Calculations on CoCuAl (P3m1) with EAM (force field) (remark: doubtful: it relaxed to a cell whose proportions differ from the given one's by over 8%; without LO-TO splitting) yield a top zone-centre optical mode of 262 cm⁻¹.

Calculations on a sheet of CaCuCl4 with MACE-MPA-0 (machine-learned potential) (remark: without LO-TO splitting) yield a top zone-centre optical mode of 249 cm⁻¹.

Calculations on cubic ZrO2 (at 8 GPa) with rigid-ion Morse (force field) (remark: without LO-TO splitting) yield a top zone-centre optical mode of 742 cm⁻¹. In the lab, ZrO2 (monoclinic, P21/c) at ambient pressure shows a highest zone-centre phonon of 753 cm⁻¹ (powder, Raman spectroscopy).

Calculations on Ni3Cu3Sb2 (P-4m2) with MACE-MPA-0 (machine-learned potential) (remark: without LO-TO splitting) yield a top zone-centre optical mode of 195 cm⁻¹.

With PBE, we obtain for tetragonal KLaNb2O6 (P4/mmm) (remark: without LO-TO splitting) a top zone-centre optical mode of 656 cm⁻¹.

With PET-OMat-S+D3(BJ) (machine-learned potential), we obtain for monoclinic Ga4P2AsSb (Pm) (remark: without LO-TO splitting) a top zone-centre optical mode of 349 cm⁻¹.

Calculations on cubic Fe3Zn (Pm-3m) with PET-OMat-S (machine-learned potential) (remark: without LO-TO splitting) yield a top zone-centre optical mode of 277 cm⁻¹.

With PET-OMat-S (machine-learned potential), we obtain for Ba2LaTi3O9 (P-3m1) (remark: without LO-TO splitting) a top zone-centre optical mode of 665 cm⁻¹.